DFT results

Calculations on Cs3ScSe6U2 in C2/m, No. 12 with r2SCAN+rVV10 yield a scandium electric field gradient (Vzz) of 0.18 ×10²¹ V/m², a Sc quadrupolar asymmetry parameter ηQ of 0.24, a size of the Sc NMR quadrupolar coupling CQ of 0.942 MHz and a highest zero-field quadrupole resonance frequency of the Sc nuclei of 0.201 MHz.

With r2SCAN, we obtain for Ni6Pt5V in Immm, No. 71 a magnitude of the V spin magnetic moment with spin-orbit coupling of 1.11 μ_B, a magnitude of the Ni spin magnetic moment with spin-orbit coupling of 0.59 μ_B, a magnitude of the Pt spin magnetic moment with spin-orbit coupling of 0.24 μ_B and a total spin moment M_spin with spin–orbit coupling (SOC) of 3.16 μB per formula unit.

With HSE06, we obtain for Al2Se4Zn in Pm, No. 6 a theoretical Eg^dir of 2.15 eV and a theoretical Eg^SOC of 2.14 eV. In the lab, Al2Se4Zn (I-4) shows a band gap of 3.52 eV (13 K, optical energy gap).

With r2SCAN, we obtain for Hf2In3 in P4/m, No. 83 a shortest In–In distance of 2.96 Å and a NN Hf–In separation of 2.97 Å.